| Formula | Space group | Case | measured | Theory | Remark | Result |
|---|---|---|---|---|---|---|
| Ca2MgS3 | Cc | - | - | r²SCAN | without LO-TO splitting | top optical phonon 314 cm⁻¹ |
| rhombohedral GeSbS$_{3}$ | R3m | - | - | rVV10 | without LO-TO splitting | top optical phonon 290 cm⁻¹ |
| orthorhombic InAl$_{3}$P$_{2}$Sb$_{2}$ | Cmm2 | - | - | GGA-PBEsol | - | volume 25.6 Å³ per atom |
| rhombohedral BaSrF$_{2}$ | R$\bar{3}$m | - | - | PET-MAD-S 1.6 (machine-learned potential) | without LO-TO splitting | top optical phonon 282 cm⁻¹ |
| Rb2KTeH | P4/mmm | +3% uniaxial strain along [100], other dimensions held | - | DD-PBE0 | - | theoretical band gap 4.09 eV |
| hexagonal Ti$_{6}$ZnSb$_{2}$ | P$\bar{6}$2m | - | - | rMS-RPBEl | - | energy of formation -0.41 eV per atom |
| tetragonal HfNb$_{2}$N | P4/nmm | - | - | PET-MAD-S 1.6 (machine-learned potential) | - | volume 15.0 Å³ per atom |
| tetragonal Sc$_{2}$RuIn | P4/mmm | pressure: 1 GPa | Sc2RuIn (P4/mmm) at ambient pressure: volume = 19.23 Å³/atom (293 K, diffraction) | r²SCAN-L | - | volume 19.3 Å³ per atom |
| tetragonal Hf$_{4}$FeNi | P4/mmm | with the lattice vectors of Ti$_{4}$FeNi | - | LDA | - | density of states within about 0.2 eV of the Fermi level 0.845 states/eV per atom |
| VPt2Ga | Fm-3m | - | - | GGA-PBEsol | - | net moment 0.43 μB per atom |
| Na2CdCl4 | Cmmm | - | - | r²SCAN+D4 | - | lowest optical phonon at the zone centre (negative if imaginary) 65.61 cm⁻¹; mean electronic relative permittivity 2.646; long-wavelength refractive index (mean over directions) 1.627 |
| monoclinic GePbSi$_{2}$C$_{3}$Sn | Cm | - | - | r²SCAN | - | density 6.426 g/cm³; mean distance to the nearest neighbour 2.064 Å; lattice constant a 6.905 Å; lattice constant b 7.209 Å; lattice constant c 6.126 Å; β of the conventional cell 123.7 ° |
| Sc2CuAl | P4/mmm | - | - | PET-OMat-S (machine-learned potential) | - | elastic constant C44 70.34 GPa; Poisson's ratio (Hill average) 0.290; longitudinal speed of sound in a polycrystal 5.727 km/s; transverse speed of sound in a polycrystal 3.113 km/s; elastic Debye temperature 391.9 K |
| orthorhombic LaYCuGe | Amm2 | - | - | GGA-PBEsol | doubtful | mean distance to the nearest neighbour 2.791 Å; mean distance from the Cu site to its 3 nearest neighbours 2.712 Å |
| rhombohedral MoAu$_{3}$ | R$\bar{3}$m | - | - | HSE | - | density of states within about 0.2 eV of the Fermi level 0.536 states/eV per atom; mean Fermi velocity 6.475 10⁵ m/s |
| tetragonal In$_{2}$AlAs$_{2}$Sb | I$\bar{4}$m2 | pressure: 1.5 GPa | - | r²SCAN | - | change in volume -2.480 % |
| hexagonal Li$_{2}$Ba$_{2}$PAs | P$\bar{6}$m2 | - | - | SCAN+rVV10 | doubtful | mean electron mass 0.30 electron masses |
| orthorhombic K$_{3}$AgO$_{2}$ | Ibam | - | - | SevenNet-l3i5 (machine-learned potential) | without LO-TO splitting | top optical phonon 394 cm⁻¹ |
| Sr2Ag2AsPO8 | Amm2 | - | - | MACE-MPA-0 (machine-learned potential) | - | volume 15.3 Å³ per atom |
| rhombohedral WSSe | R3m | +0.5% biaxial strain parallel to (0001) | WSSe (alloy, P63/mmc): optical gap = 1.77 eV (1 layer, micro-photoluminescence peak) | HSE06+D3(BJ) | - | theoretical smallest direct gap 2.330 eV; energy relative to the unstrained cell 0.775 meV/atom; mean in-plane stress, positive in tension 1.532 GPa |
| orthorhombic RhGeO$_{4}$ | Cmmm | uniaxial [010] strain of -1% | - | r²SCAN | - | density of states within about 0.2 eV of the Fermi level 0.468 states/eV per atom; energy relative to the unstrained cell 1.672 meV/atom; uniaxial stress, positive in tension -5.685 GPa |
| HfZr2 | P6/mmm | -1.5% biaxial strain in the (0001) plane | - | TM | - | volume 21.8 Å³ per atom |
| tetragonal SnPbTi$_{2}$O$_{6}$ | I4mm | - | - | LDA | doubtful: it relaxed to a cell whose proportions differ from the given one's by over 8% | volume 12.2 Å³ per atom |
| tetragonal GaAl$_{2}$N$_{3}$ | I4/mmm | -0.8% biaxial strain parallel to (001) | - | GGA-PBEsol | - | energy relative to the unstrained cell 1.676 meV/atom; mean in-plane stress, positive in tension -3.854 GPa |
| monoclinic K$_{4}$Pd$_{2}$Te$_{3}$Se | Cm | - | - | r²SCAN | doubtful | mean electron mass 0.43 electron masses |
| trigonal TiPtSe$_{3}$Te | P3m1 | - | - | HSE06+D3(BJ) | without LO-TO splitting | top optical phonon 312 cm⁻¹ |
| TaRh2Ga | I4/mmm | on the lattice of HfRh2Ga | - | PBEsol+SOC | - | density of states within about 0.2 eV of the Fermi level 0.660 states/eV per atom; mean Fermi velocity 2.680 10⁵ m/s |
| tetragonal Sr$_{2}$K$_{2}$NiO$_{2}$S$_{2}$ | I4/mmm | - | - | MACE-MPA-0 (machine-learned potential) | - | volume 21.1 Å³ per atom |
| tetragonal Pt$_{4}$NiPd$_{3}$Si$_{4}$ | I$\bar{4}$2m | - | - | HSE | - | energy of formation -0.76 eV per atom |
| tetragonal Ca$_{2}$CoPtN | P4/mmm | - | - | PET-OMat-S (machine-learned potential) | - | volume 17.6 Å³ per atom |
| monoclinic Ba$_{3}$Zn$_{2}$P$_{4}$ | C2/m | - | - | HSE | - | theoretical band gap 0.22 eV |
| Sn3Si5 | R3m | - | - | r²SCAN | - | volume 25.4 Å³ per atom |